- MoW2S6, 2D form: Stillinger-Weber (force field) minimum optical phonon frequency ω_min at the Γ point (imaginary modes negative) 171.7 cm⁻¹
- Co3NiSi4 (space group No. 146), biaxial ε∥ = +1.5%, (0001) plane: GGA-PBE calculated band-gap energy 0.00 eV
- Nb2SSe2Te (space group No. 156), 31% unlike-species pairs, P3m1 ordering: rev-vdW-DF2 volume 22.4 Å³/atom
- Sn2Ge2S7Se (space group No. 156): r²SCAN calculated band-gap energy 0.00 eV
- InLiO (space group No. 123): GGA-PBE bulk modulus 68 GPa
- InGaZnO4 (space group R3m), -0.5% uniaxial strain along [11-20]: PBE+D3(BJ) electron band mass 0.18 m0 [experiment: unstrained InGaZnO4 (amorphous): electron mass 0.34 m_e]
- Mg6LuSc (space group No. 187): GGA-PBE volume 24.0 Å³/atom
- In3P2As (space group No. 156): LDA bulk modulus 67 GPa
- PbRe2O6 (space group No. 166), uniaxial [0001] strain of +2.4%: r²SCAN (remark: doubtful) near-Fermi-level density of states (DOS, window half-width ≈ 0.4 eV) 0.388 states/eV per atom
- Sr3Eu2Rh14B10 (space group No. 69): PBE+U largest single-site spin moment (m_max) 6.710 Bohr magnetons
- GaAlNSb (space group P3m1): GGA-PBE volume 19.2 Å³/atom
- K4LiF5 (space group No. 166): GGA-PBEsol E_form -2.69 eV/atom
- As2O3, sheet: GGA-PBEsol EA 1.81 eV
- La3Ti2N3O4 (space group I-4m2): CHGNet 0.3.0 (machine-learned potential) volume 13.5 Å³/atom
- CuCo7 (space group No. 123), biaxial ε∥ = -0.5%, (001) plane: GGA-PBE magnetic moment per atom 1.41 μB/atom
- ZrPt6Si6 (space group No. 191), at p = 10 GPa: GGA-PBEsol volume 14.6 Å³/atom
- TaMo2 (space group No. 139): GGA-PBEsol volume 16.0 Å³/atom
- ScVW (space group Imma): PET-OMat-S (machine-learned potential) bulk modulus 123 GPa
- TiYSc2O6 (space group No. 155): mBJ magnetic moment per atom 0.10 μB/atom
- β-quartz GeO2: GGA-PBE (remark: doubtful) orientationally averaged effective hole mass (harmonic average) 3.640 m0
- Ga4AlNP4 (space group No. 160): r²SCAN lattice constant a 3.714 Å, cell length c 45.75 Å, ρ_calc 4.045 g cm⁻³, avg. NN distance rNN 2.229 Å
- Pd3PtGe2Ga2 (space group No. 6): SevenNet-l3i5 (machine-learned potential) bulk modulus 112 GPa
- TaSnS4 (space group No. 187): PBE+D3(BJ) near-Fermi-level density of states (DOS, window half-width ≈ 0.2 eV) 0.466 states/eV per atom
- MgGeN2 (space group No. 160), biaxial ε∥ = +0.75%, (0001) plane: GGA-PBE calculated lowest direct band-gap energy E_dir 0.205 eV [experiment: MgGeN2 (Pna21): band gap 4.28 eV (film, optical transmittance)]
- InGa5Se4S2 (space group No. 8), biaxial ε∥ = +3.6%, (100) plane: PBE+D3(BJ) calculated lowest direct band-gap energy E_dir 0.632 eV
- Hg5Zn3S4Se4 (space group No. 8): Stillinger-Weber (force field) bulk modulus 69 GPa
- CdZnO2 (space group No. 156), biaxial ε∥ = -1%, (0001) plane: GGA-PBEsol perpendicular strain ε⊥ along the (0001) normal 0.999 %
- W3Ni2 (space group No. 123): vdW-DF-cx near-Fermi-level density of states (DOS, window half-width ≈ 0.2 eV) 0.814 states/eV per atom
- PtCu (space group P4/mmm), at 3 GPa: MEAM (force field) minimum optical phonon frequency ω_min at the Γ point (imaginary modes negative) 156.4 cm⁻¹
- Li2C3 (space group No. 12): rev-vdW-DF2 near-Fermi-level density of states (DOS, window half-width ≈ 0.2 eV) 0.146 states/eV per atom
- Cu3Al5 (space group No. 6), ε = +2% along [100], all other strain components zero: MACE-MPA-0 (machine-learned potential) strain energy per atom 2.462 meV atom⁻¹, uniaxial stress (tension positive) 2.657 GPa
- WC (space group P63/mmc), on the lattice of HfC: GGA-PBE avg. NN distance rNN 2.371 Å, average distance from the W site to its 6 nearest neighbors 2.371 Å